Simulation summary

Crystal, Symmetry, Case, Theory, Remark, Result, measured
VTl₂F₄, "I4/mmm, no. 139", -, PET-OMat-S (machine-learned potential), without LO-TO splitting, highest Γ-point phonon frequency 437 1/cm, -
K₂NaLiTeSe, "I2₁2₁2₁, no. 24", -, LDA, -, average volume per atom 27.6 A^3/atom, -
SrZrAs2O8, C2/m, at 8 GPa, PBEsol, -, average volume per atom 12.9 A^3/atom, -
Co₄SnGe₇, "P4̄3m, no. 215", -, SevenNet-0 (machine-learned potential), -, formation energy per atom -0.14 eV atom⁻¹, -
SrCaPb₂O₆, "Pmc2₁, no. 26", -, r2SCAN, doubtful, m_h* (harmonic average over directions) 1.020 m₀, -
CsI₂, "C2/m, no. 12", (100)-plane biaxial strain: -1%, PBEsol, without LO-TO splitting, highest Γ-point phonon frequency 160 1/cm, -
W3Nb, Pmm2, -, PBEsol, -, formation energy per atom 0.12 eV atom⁻¹, -
B19 VPt, -, -, PBEsol, -, average volume per atom 13.8 A^3/atom, VPt (P4/mmm): volume = 14.08 Å³/atom (diffraction)
HfTi2AlC4, Pmmm, -, r2SCAN, -, λ_e-ph 0.417; electronic mean free path at room temperature 6.902 nm, -
K₃Na₂AgTe₃, "Amm2, no. 38", -, r2SCAN, -, CBM effective mass 0.20 m₀, -
Ta2VFeCo2, C2/m, -, r2SCAN-L, -, density of states N(E) averaged over approximately E_F ± 0.4 eV 1.140 states/eV per atom, -
In₄GaP₅, "I4̄, no. 82", "-4.5% uniaxial deformation along [100], cell otherwise fixed", PBEsol, -, lowest q = 0 optical phonon frequency ν_opt (minus sign if imaginary) 73.92 1/cm, -
Cd₂Zn₂S₃Se, "R3m, no. 160", -, evGW0@r2SCAN, -, theoretical E_gap 2.43 eV, -
Ga₂STe₂, "Cm, no. 8", -, MACE-MPA-0 (machine-learned potential), -, average volume per atom 29.9 A^3/atom, -
Bi₄S₃OCl₄, "P3m1, no. 156", -, rVV10, -, K_0 26 GPa, -
WPd3, Fmmm, -, vdW-DF3-opt1, -, density of states N(E) averaged over approximately E_F ± 0.4 eV 0.659 states/eV per atom, -
NaLiSe, "P4₂/mmc, no. 131", -, SCAN+rVV10, -, m_h* (harmonic average over directions) 0.771 m₀, -
ScNiCu, Cmcm, -, PET-OMat-S (machine-learned potential), -, lowest q = 0 optical phonon frequency ν_opt (minus sign if imaginary) 105.0 1/cm, -
perovskite gadolinium scandate, -, "-3% uniaxial deformation along [001], cell otherwise fixed", r2SCAN, -, "largest single-site spin moment (m_max) 6.907 Bohr magnetons; energy difference ΔE with respect to the unstrained lattice 10.63 meV/atom; uniaxial stress (+ tensile, − compressive) -9.121 GPa", -
rock-salt tin(II) telluride, -, -, HSE06, -, theoretical E_gap 0.23 eV, band gap = 0.2 eV
chalcopyrite copper gallium disulfide, -, -, r2SCAN0, -, theoretical E_gap 3.11 eV, "band gap = 2.47 eV (295 K, E0(A) transition)"
InSiS₃, "P3̄1m, no. 162", -, r2SCAN+D4, -, average volume per atom 22.0 A^3/atom, -
LaScSe2, R-3m, -, PBEsol+SOC, doubtful: it includes the strain energy of another functional's geometry, formation energy per atom -1.83 eV atom⁻¹, -
V₈Au, "I4/mmm, no. 139", (001)-plane biaxial strain: -1%, PBEsol, -, lowest q = 0 optical phonon frequency ν_opt (minus sign if imaginary) 123.2 1/cm, -
As2Se3, C2/m, "-1.5% uniaxial strain along [010], other dimensions held", rVV10, -, lowest q = 0 optical phonon frequency ν_opt (minus sign if imaginary) 46.29 1/cm, -
Pb₄ZnS₄Te, "Imm2, no. 44", -, GAM, -, m_h* (harmonic average over directions) 0.787 m₀, -
CrAs2, P-6m2, -, r2SCAN, without LO-TO splitting, highest Γ-point phonon frequency 346 1/cm, -
Ba2InBiO6, R-3, -, MACE-MPA-0 (machine-learned potential), -, lowest q = 0 optical phonon frequency ν_opt (minus sign if imaginary) 24.88 1/cm, -
BaSrTa₂O₆, "P4/mmm, no. 123", shear strain of +1.2% between the [001] and [110] directions, r2SCAN, -, ρ(300 K) 9.9 μΩ·cm, -
VWMo₂Si₈, "P4/mmm, no. 123", -, HSE06, without LO-TO splitting, highest Γ-point phonon frequency 453 1/cm, -
Ti₃ZrC₄, "P6̄m2, no. 187", -, PET-MAD-S 1.6 (machine-learned potential), -, formation energy per atom -0.84 eV atom⁻¹, -
Be3Hg2ZnSe6, P3m1, -, r2SCAN, -, CBM effective mass 0.11 m₀, -